DFT results

Within DFT (PBEsol), iron gallium carbide (Fe8GaC4) (I4/m) is found to have a magnetic moment of 0.75 μB per atom.

Bi2Se2Te (R3m) (+3% biaxial strain in the (0001) plane) was studied in rev-vdW-DF2, where its volume equals 31.5 Å³ per atom. Experiment gives unstrained Bi2Se2Te (R-3m) a volume of 29.43 Å³/atom (diffraction).